Calculated properties

RbP3O8 in P1 | r²SCAN | calculated min. direct gap: 5.72 eV
LiNbO3-type magnesium titanate | r²SCANh | calculated min. direct gap: 5.02 eV | ρ: 3.95 g/cc | decomposition energy ΔE$_d$ (compound minus competing phases): 22 meV/atom [lab value: MgTiO3 (R-3): band gap = 3.7 eV (298 K); MgTiO3 (rhombohedral, R-3): density = 3.84 g/cm³]
iridarsenite (iridium diarsenide) in P2$_1$/c | r²SCAN+rVV10 | calculated min. direct gap: 1.23 eV
CuSiO2F2 in P21/m | HSE | calculated min. direct gap: 4.80 eV
Ti$_7$Cl$_{16}$ in Pnnm | r²SCAN+rVV10 | calculated min. direct gap: 0.30 eV
NaLiZnS$_2$ in P3m1 | HSE | calculated min. direct gap: 3.11 eV [lab value: NaLiZnS2 (alloy, P-3m1): band gap = 3.41 eV (UV-Vis transmission)]
Na$_2$MgSi$_5$O$_{12}$ in C2 | HSE | calculated min. direct gap: 6.95 eV
BaAg$_2$Se$_2$ in I4/mmm | HSEsol | calculated min. direct gap: 1.58 eV | ρ: 7.06 g/cc | decomposition energy ΔE$_d$ (compound minus competing phases): 17 meV/atom